DFT results

formula, space group, system, measured, functional, remark, result
ZrNb5CN5, "P3m1, No. 156", -, -, PBE, -, density of states within about 0.4 eV of the Fermi level 0.298 states/eV per atom
BaFe2PAs, I4mm, "(100) surface, 7.8 Å film", -, SevenNet-l3i5 (machine-learned potential), -, surface energy 0.9 J/m²
Ti3MoCN, "C2, No. 5", -, -, r2SCAN, -, density of states within about 0.4 eV of the Fermi level 0.483 states/eV per atom
CdHg5S6, "Pm, No. 6", -, -, PBE, -, lattice constant a 7.321 Å; lattice constant b 4.232 Å; lattice constant c 10.36 Å; β of the conventional cell 90.05 °
A-type Eu2O3, P-3m1, -, Eu2O3 (Ia-3): volume = 16.05 Å³/atom (diffraction), SevenNet-0 (machine-learned potential), -, volume 15 Å³ per atom
ThSc3As4, "Pm-3m, No. 221", "point defect Sc_Th⁰, 32-atom cell, μ_i = μ_i(pure element)", -, PBEsol, -, formation energy -0.9 eV
CeCo2Si2, "I4/mmm, No. 139", "(100) face, 3.9 Å thick film", -, r2SCAN, -, surface energy 1.8 J/m²
chromium tantalate (CrTaO4), "Pmn21, No. 31", "(100) face, 7.6 Å thick film", -, WC, doubtful: it includes the strain energy of another functional's geometry, surface energy 1.5 J/m²
SnPt2S2Se4, "C2, No. 5", -, -, r2SCAN, -, hole mass (harmonic mean over directions) 0.690 m_e
CdZn5, "P-6m2, No. 187", "point defect V_Cd⁰, 24-atom supercell, Cd-rich conditions", -, PET-OMAD-S (machine-learned potential), -, formation energy 0.0 eV
rock salt magnesium sulfide, -, "(110) face, 11.0 Å thick film", -, HSE06@PBE, -, ionization potential 5.8 eV
LiCr3O8, "Pnnm, No. 58", "point defect O_i⁰, 48 atoms per supercell", -, r2SCAN, not the ground state, net spin moment of the cell 12 μB; largest spin moment on one atom 2.300 μB
In5As4Sb, "I-4m2, No. 119", -, -, PBEsol, -, bulk modulus 53 GPa
GaAlTeO6, P-421m, "(100) surface, 6.9 Å film", -, HSE06@PBE, -, calculated band gap 2.8 eV
NiAgAl2, "R-3m, No. 166", -, -, PBE, -, calculated band gap 0.0 eV
TiAl4, "C2/m, No. 12", "(110) face, 9.0 Å thick film", -, PBE, -, density of states within about 0.2 eV of the Fermi level 0.668 states/eV per atom
1T-hafnium diselenide, -, -, -, PET-OMat-S+D3(BJ) (machine-learned potential), -, formation energy -1.3 eV per atom
Fe2RuPb, Fm-3m, -, -, PBE, -, calculated band gap 0.0 eV
In2GaSb3, "I-4m2, No. 119", "(100) face, 4.6 Å thick film", -, PBE+D3, -, ionization potential 4.7 eV
Cd2Sn2GeO8, P-1, "V substituting for Sn, 1 in 4", -, HSE06, -, calculated gap between filled and empty levels 2.629 eV; net spin moment of the cell 0.999 μB; largest spin moment on one atom 1.020 μB
ReSSe, "P-3m1, No. 164", "two-dimensional (2D) nanosheet, 1 layer thick", -, optB88-vdW, -, density of states within about 0.2 eV of the Fermi level 0.607 states/eV per atom
Ti4C3N, Pm-3m, "F substituting for N, 1 in 4", -, SevenNet-l3i5 (machine-learned potential), -, substitution energy -1.5 eV
CrBr3, R-3, "sheet, 2 layers", -, LDA, -, cleavage energy 0.1 J/m²
InGa3N4, "P3m1, No. 156", -, "In0.25Ga0.75N (alloy, wurtzite, P63mc): band gap = 2.71 eV (film, spectroscopic ellipsometry)", PBEsol0, -, calculated widest gap near the Fermi level 2.611 eV; calculated gap between filled and empty levels 2.611 eV
Al2Cu, "P-3m1, No. 164", "(0001) face, 12.4 Å thick film", -, PET-MAD-S 1.6 (machine-learned potential), -, surface energy 1.0 J/m²
Co3NiSi4, P21, -, -, PBE, -, shortest distance between two atoms 2.294 Å
ZrTiSe4, "P2/m, No. 10", -, -, PBE, -, density of states within about 0.2 eV of the Fermi level 0.213 states/eV per atom
AgTaS3, Cmcm, "(110) surface, 13.2 Å film", -, rev-vdW-DF2, -, ionization potential 5.7 eV
In2Al2PAs3, "Cm, No. 8", -, -, PET-MAD-S 1.6 (machine-learned potential), -, volume 25 Å³ per atom
TiInO3, "R3c, No. 161", -, -, r2SCAN, -, density of states within about 0.4 eV of the Fermi level 0.383 states/eV per atom
CsBiMo2O8, P-3m1, -, -, r2SCAN, -, lattice constant a 6.077 Å; lattice constant c 8.267 Å; density 4.157 g/cm³; mean distance to the nearest neighbour 1.931 Å; mean distance from Mo to its 4 nearest neighbours 1.771 Å
IrPt, "Pmmn, No. 59", -, -, PBEsol, -, lattice constant a 2.745 Å; lattice constant b 3.859 Å; lattice constant c 5.487 Å; density 22.13 g/cm³; mean distance to the nearest neighbour 2.673 Å; shortest distance between two atoms 2.673 Å